NaNd2OsO6 (P21/c): calculated and measured properties

Volume. Calculations give 12.87 Å³/atom with r2SCAN+rVV10 and 13.03 Å³/atom with r²SCAN. In the lab it is 12.94 Å³/atom (294 K, diffraction).